Calculated properties

| compound | symmetry | case | method | calculated band-gap energy [eV] | measured |
|---|---|---|---|---|---|
| Y2ScAlO6 | I4/m | - | DFT (PBEsol) | 3.36 | - |
| A15 SiV3 | Pm-3n | +2% biaxial strain in the (001) plane, other dimensions held | DFT (PBE) | 0.00 | unstrained SiV3 (Pm-3n): band gap = 0 eV (a metal, no gap) |
| Br4PbSn | R-3m | - | PBEsol0 | 3.63 | - |
| MoO12W3 | Cm | at 10 GPa | HSE06@PBE | 2.69 | - |